Simulation summary

Within r²SCAN, ScLaAl2O6 in #164 is found to have a ΔE_f of -3.42 eV per atom. Ta8In in #139 was studied in revTPSS, where its DOS near E_F (about ±0.2 eV) equals 1.029 states/eV per atom. Within PBEsol, V5S4 in #87 (-1.2% biaxial strain parallel to (100)) is found to have a DOS near E_F (about ±0.2 eV) of 0.598 states/eV per atom, a ΔE vs. the undeformed cell of 3.133 meV per atom and a mean biaxial stress (tension positive) of -3.023 GPa. Mo3B4 in #71 was studied in HSE06, where its Debye temperature from elastic constants equals 775.3 K. Co2Ga3 in #116 was studied in SevenNet-0 (machine-learned potential), where its softest optical mode frequency at q = 0 (negative if unstable) equals -42.32 cm⁻¹. U3O8 in P-62m (started as P-62m) was studied in HSE06 (remark: doubtful), where its computed energy band gap equals 0.00 eV. Experiment gives U3O8 (Amm2) a band gap of 1.89 eV (film, UV-vis spectroscopy). Within r²SCAN, Ni5Sn in Cmmm (remark: doubtful: it includes the strain energy of another functional's geometry) is found to have a ΔE_f of -0.02 eV per atom. C8H8O2Se2 in P-1 (on the lattice of C8H8O2S2) was studied in rVV10 (remark: doubtful), where its harmonic mean of the directional hole effective masses equals 4.340 m₀. Cr6C5 in C2/m was studied in SevenNet-l3i5 (machine-learned potential) (remark: without LO-TO splitting), where its highest optical phonon frequency at Γ equals 746 cm⁻¹. Within PBEsol, VMoN2 in #187 is found to have a bulk modulus B_0 of 368 GPa. hafnium orthosilicate in #65 was studied in PBEsol, where its softest optical mode frequency at q = 0 (negative if unstable) equals 141.8 cm⁻¹, its ⟨ε_∞⟩ equals 4.319 and its direction-averaged n(0) equals 2.078. Experiment gives HfSiO4 (phase not stated) an electronic permittivity of 3.8. Within rSCAN, ZrSnSe2S2 in P-4 (at 3 GPa) is found to have a cell volume per atom of 26.9 Å^3/atom. Ca2CdTe3 in #71 (in the Ca2MgTe3 lattice) was studied in PET-OMAD-S (machine-learned potential), where its G_VRH equals 23.98 GPa, its Hill-averaged Young's modulus equals 61.37 GPa, its ν (Hill average) equals 0.280, its longitudinal acoustic velocity (polycrystalline average) equals 3.796 km s⁻¹, its transverse wave speed c_T in a polycrystalline solid equals 2.099 km s⁻¹ and its Debye temperature from elastic constants equals 225.9 K. C10H10Cl2ZnN6O2 in #2 was studied in LDA (remark: doubtful), where its harmonic mean of the directional hole effective masses equals 1.709 m₀. Within LDA, Nb2CrMn3Ir6 in #12 (remark: doubtful) is found to have a total magnetic moment per atom of 0.32 μB/atom. hexagonal indium zinc sulfide in #186 was studied in r2SCAN+rVV10 (remark: doubtful: it includes the strain energy of another functional's geometry), where its ΔE_f equals -0.81 eV per atom. Within SOGGA11, Cs2NaTiCl6 in #225 is found to have a total magnetic moment per atom of 0.10 μB/atom. Within PBEsol, ScNiCr2O6 in R3 (-1.2% uniaxial strain along [11-20]) is found to have a cell volume per atom of 9.7 Å^3/atom. Within r²SCAN, Ti2W10Al3Cu in #42 (+4.5% equibiaxial strain in (001), other strain components zero) is found to have a ⟨d_NN⟩ of 2.596 angstrom, a shortest Cu–neighbor distance in the first coordination shell of 2.757 angstrom and a longest Cu bond length in the first coordination shell of 2.882 angstrom. Sc4Sb2BiP in #164 was studied in r²SCAN, where its C33 equals 129.2 GPa, its C44 equals 64.01 GPa, its ν (Hill average) equals 0.250, its longitudinal acoustic velocity (polycrystalline average) equals 4.886 km s⁻¹, its transverse wave speed c_T in a polycrystalline solid equals 2.820 km s⁻¹ and its Debye temperature from elastic constants equals 322.3 K. L10 PtFe in P4/mmm was studied in SevenNet-0 (machine-learned potential) (remark: not the ground state), where its cell volume per atom equals 14.1 Å^3/atom. Experimentally, PtFe (P4/mmm) has a volume of 13.70 Å³/atom (diffraction). Within r²SCAN, La3FeAl2O9 in #65 (under uniaxial strain of -1.6% in the [010] direction) is found to have a total magnetic moment per atom of 0.33 μB/atom. Within PET-OMat-S (machine-learned potential), Cu2SnBi in P-6m2 is found to have a cell volume per atom of 20.6 Å^3/atom. VZnCd2Ga3 in #12 was studied in HSE12, where its DOS near E_F (about ±0.2 eV) equals 0.232 states/eV per atom. lanthanum lutetium oxide in #156 (+1.6% biaxial strain parallel to (11-20)) was studied in PBEsol (remark: doubtful), where its harmonic mean of the directional hole effective masses equals 1.148 m₀. CeRu2P2 in #139 was studied in PBEsol, where its cell volume per atom equals 15.6 Å^3/atom. SeO2 in Pmc21 (-0.75% biaxial strain in the (100) plane) was studied in HSE06+D3, where its computed energy band gap equals 5.17 eV. Au2In2Sb in #164 (+2% equibiaxial strain in (0001), other strain components zero) was studied in PBEsol (remark: doubtful), where its DOS near E_F (about ±0.2 eV) equals 0.414 states/eV per atom. Sc2GeO4 in #227 was studied in SevenNet-0 (machine-learned potential), where its cell volume per atom equals 13.7 Å^3/atom. Within PBEsol, Sc3ZrPt2 in #123 is found to have a DOS near E_F (about ±0.2 eV) of 0.824 states/eV per atom, a G_VRH of 47.01 GPa, a Hill-averaged Young's modulus of 123.5 GPa, a C11 of 173.2 GPa, a C12 of 98.02 GPa and a C13 of 83.47 GPa. ordered Ge0.6Sn0.4S0.6Te0.4 in #8 was studied in PBEsol (remark: doubtful: the gap is so narrow that the bands may be inverted), where its harmonic mean of the directional hole effective masses equals 0.257 m₀. Mo4IrCoSi2 in #115 was studied in HSE06 (remark: doubtful: it includes the strain energy of another functional's geometry), where its ΔE_f equals -0.14 eV per atom.